{"formula": "SnSi5C6", "sg": "P3m1", "xc": "HSE03", "theoretical widest band gap in the vicinity of the Fermi level [eV]": 1.314, "theoretical gap between the highest occupied and lowest unoccupied levels [eV]": 1.314}
{"formula": "chalcopyrite AgAlS2", "case": "neutral point defect V_{S}, 32-atom cell", "xc": "HSE06@PBE", "theoretical widest band gap in the vicinity of the Fermi level [eV]": 2.635, "theoretical gap between the highest occupied and lowest unoccupied levels [eV]": 2.635, "lab value": "undoped AgAlS2 (I-42d): band gap 3.19 eV (single crystal, 300 K, thermoreflectance)"}
{"formula": "ordered Hf0.25Ti0.75O2", "sg": "Cm", "case": "point defect N_{O} (site 1 of 8), 1 in 24", "xc": "HSE06", "remark": "doubtful", "theoretical widest band gap in the vicinity of the Fermi level [eV]": 2.117}
{"formula": "KAuF4", "sg": "I4/mcm", "case": "neutral point defect Au_{K}, 24-atom cell", "xc": "PBE", "theoretical widest band gap in the vicinity of the Fermi level [eV]": 1.246, "theoretical gap between the highest occupied and lowest unoccupied levels [eV]": 1.246}
{"formula": "WMo3Se7Te", "sg": "P1", "xc": "PBE+D3(BJ)", "theoretical widest band gap in the vicinity of the Fermi level [eV]": 0.718, "theoretical gap between the highest occupied and lowest unoccupied levels [eV]": 0.718}
{"formula": "Ga2AlP3", "sg": "Cm", "xc": "r2SCAN", "theoretical widest band gap in the vicinity of the Fermi level [eV]": 1.912, "theoretical gap between the highest occupied and lowest unoccupied levels [eV]": 1.912}
{"formula": "ordered InTe0.5Se0.5", "sg": "P1", "xc": "LDA", "theoretical widest band gap in the vicinity of the Fermi level [eV]": 0.328, "theoretical gap between the highest occupied and lowest unoccupied levels [eV]": 0.328}
{"formula": "HfZrO4", "sg": "P-4m2", "case": "F substituting for O (next to 2 Hf), 25% F", "xc": "r²SCAN0", "theoretical widest band gap in the vicinity of the Fermi level [eV]": 4.408, "theoretical gap between the highest occupied and lowest unoccupied levels [eV]": 0.000}
{"formula": "β-Li3PO4", "case": "neutral point defect V_{Li} (site 1 of 2), 32-atom cell", "xc": "HSE06", "theoretical widest band gap in the vicinity of the Fermi level [eV]": 7.183, "theoretical gap between the highest occupied and lowest unoccupied levels [eV]": 0.000, "net spin magnetization integrated over the cell [Bohr magnetons]": 1, "highest spin moment of any atom [Bohr magnetons]": 0.143, "lab value": "undoped Li3PO4 (Pnma): optical gap 8.16 eV (single crystal, 293 K, optical absorption edge at K = 100 cm-1)"}
{"formula": "ordered Ge0.3Si0.7", "sg": "P1", "case": "neutral point defect H_{i}, 30-atom cell", "xc": "PBE", "theoretical widest band gap in the vicinity of the Fermi level [eV]": 0.427, "theoretical gap between the highest occupied and lowest unoccupied levels [eV]": 0.000, "lab value": "Ge0.3Si0.7 (alloy, amorphous): optical gap 1.5 eV (film, hydrogenated (a-Si1-xGex:H))"}
{"formula": "Hf3GeO8", "sg": "P-43m", "xc": "PBE0", "theoretical widest band gap in the vicinity of the Fermi level [eV]": 6.758, "theoretical gap between the highest occupied and lowest unoccupied levels [eV]": 6.758}
{"formula": "ordered In0.5Al1.5O3", "sg": "R-3", "xc": "HSE06@PBE", "theoretical widest band gap in the vicinity of the Fermi level [eV]": 5.564, "theoretical gap between the highest occupied and lowest unoccupied levels [eV]": 5.564}
{"formula": "SbI3Cl8", "sg": "P-1", "case": "point defect Se_{I} (next to 2 I), 8.33% Se", "xc": "HSE06@PBE", "remark": "doubtful", "theoretical widest band gap in the vicinity of the Fermi level [eV]": 0.780}
{"formula": "CsSr2AsCl2", "sg": "P-6m2", "case": "neutral point defect V_{As}, 24-atom cell", "xc": "HSE06", "theoretical widest band gap in the vicinity of the Fermi level [eV]": 0.464, "theoretical gap between the highest occupied and lowest unoccupied levels [eV]": 0.000}
{"formula": "ordered W0.25Mo0.75O3", "sg": "Pm", "xc": "HSEsol", "theoretical widest band gap in the vicinity of the Fermi level [eV]": 2.571, "theoretical gap between the highest occupied and lowest unoccupied levels [eV]": 2.571}
{"formula": "ScSb3Se2Te4", "case": "nanosheet", "xc": "revPBE", "theoretical widest band gap in the vicinity of the Fermi level [eV]": 0.908, "theoretical gap between the highest occupied and lowest unoccupied levels [eV]": 0.908}
{"formula": "WO3", "sg": "Cmcm", "case": "under +2.4% of biaxial strain in the (010) plane", "xc": "r2SCAN", "theoretical widest band gap in the vicinity of the Fermi level [eV]": 1.412, "theoretical gap between the highest occupied and lowest unoccupied levels [eV]": 1.412, "lab value": "unstrained WO3 (P21/c): band gap 2.6 eV"}
{"formula": "Cd2HgS3", "sg": "P3m1", "xc": "PBEsol", "theoretical widest band gap in the vicinity of the Fermi level [eV]": 0.207, "theoretical gap between the highest occupied and lowest unoccupied levels [eV]": 0.207}
{"formula": "Zr4N4Cl3Br", "case": "sheet", "xc": "HSE03", "theoretical widest band gap in the vicinity of the Fermi level [eV]": 2.705, "theoretical gap between the highest occupied and lowest unoccupied levels [eV]": 2.705}
{"formula": "Mg4SSe2Te", "sg": "Cm", "case": "neutral point defect V_{S}, 32-atom cell", "xc": "LDA", "theoretical widest band gap in the vicinity of the Fermi level [eV]": 1.703, "theoretical gap between the highest occupied and lowest unoccupied levels [eV]": 1.703}
{"formula": "HfSnO4", "sg": "Pmma", "xc": "PBEsol", "theoretical widest band gap in the vicinity of the Fermi level [eV]": 2.891, "theoretical gap between the highest occupied and lowest unoccupied levels [eV]": 2.891}
{"formula": "CdAl2S4", "sg": "I4_1/amd", "case": "point defect Se_{S}, 1 in 16", "xc": "PBE0@PBE", "theoretical widest band gap in the vicinity of the Fermi level [eV]": 4.005, "theoretical gap between the highest occupied and lowest unoccupied levels [eV]": 4.005, "lab value": "undoped CdAl2S4 (I-4): band gap 3.94 eV (single crystal, 85 K, transmittance and reflectance)"}
{"formula": "InGaO3", "sg": "Cm", "xc": "PBE0@PBE", "theoretical widest band gap in the vicinity of the Fermi level [eV]": 3.753, "theoretical gap between the highest occupied and lowest unoccupied levels [eV]": 3.753, "lab value": "InGaO3 (β-Ga2O3 type, C2/m): band gap 3.3 eV (approximate)"}
{"formula": "ordered AlP0.5As0.5", "sg": "Pm", "case": "point defect Te_{As} (site 2 of 3), 1 in 6", "xc": "HSE06", "theoretical widest band gap in the vicinity of the Fermi level [eV]": 1.756, "theoretical gap between the highest occupied and lowest unoccupied levels [eV]": 0.000}
{"formula": "ordered GeS0.25Te0.75", "sg": "Pm", "case": "point defect As_{Te} (site 2 of 3), 8.33% As", "xc": "PBE", "theoretical widest band gap in the vicinity of the Fermi level [eV]": 0.349, "theoretical gap between the highest occupied and lowest unoccupied levels [eV]": 0.000}
{"formula": "HfSn3O8", "sg": "Pmmm", "case": "point defect P_{O} (site 3 of 4), 1 in 16", "xc": "PBE", "theoretical widest band gap in the vicinity of the Fermi level [eV]": 0.337, "theoretical gap between the highest occupied and lowest unoccupied levels [eV]": 0.337}
{"formula": "α-LiGaO2", "case": "point defect F_{O}, 1 in 14", "xc": "WC", "theoretical widest band gap in the vicinity of the Fermi level [eV]": 3.399, "theoretical gap between the highest occupied and lowest unoccupied levels [eV]": 0.000, "lab value": "undoped LiGaO2 (Pna21): band gap 5.6 eV (powder, optical band gap)"}
{"formula": "YScGaN3", "sg": "P3m1", "case": "under -3% of biaxial strain in the (0001) plane", "xc": "PBEsol", "theoretical widest band gap in the vicinity of the Fermi level [eV]": 0.653, "theoretical gap between the highest occupied and lowest unoccupied levels [eV]": 0.653}
{"formula": "ordered MoSe0.25S1.75", "sg": "Cm", "case": "neutral point defect V_{S} (site 4 of 7), 24-atom cell", "xc": "GFN1-xTB (tight binding)", "remark": "doubtful: it relaxed to a cell whose proportions differ from the given one's by over 8%", "theoretical widest band gap in the vicinity of the Fermi level [eV]": 0.483, "theoretical gap between the highest occupied and lowest unoccupied levels [eV]": 0.483}
{"formula": "β-AgI", "sg": "P6_3mc", "case": "point defect Zn_{Ag}, 5.56% Zn", "xc": "PBE0", "theoretical widest band gap in the vicinity of the Fermi level [eV]": 1.860, "theoretical gap between the highest occupied and lowest unoccupied levels [eV]": 0.556, "net spin magnetization integrated over the cell [Bohr magnetons]": 1, "highest spin moment of any atom [Bohr magnetons]": 0.201, "lab value": "undoped AgI (wurtzite, P63mc): band gap 2.8 eV (300 K)"}
{"formula": "YScAlN3", "sg": "P1", "case": "point defect Ti_{Sc} (site 2 of 2), 1 in 4", "xc": "PBEsol", "remark": "doubtful: it relaxed to a cell whose proportions differ from the given one's by over 8%", "theoretical widest band gap in the vicinity of the Fermi level [eV]": 0.234, "theoretical gap between the highest occupied and lowest unoccupied levels [eV]": 0.000}
{"formula": "TlBiS2", "sg": "R-3m", "case": "neutral point defect V_{S}, 28-atom cell", "xc": "PBE0@PBE", "theoretical widest band gap in the vicinity of the Fermi level [eV]": 1.645, "theoretical gap between the highest occupied and lowest unoccupied levels [eV]": 1.645, "lab value": "undoped TlBiS2 (R-3m): band gap 0.4 eV"}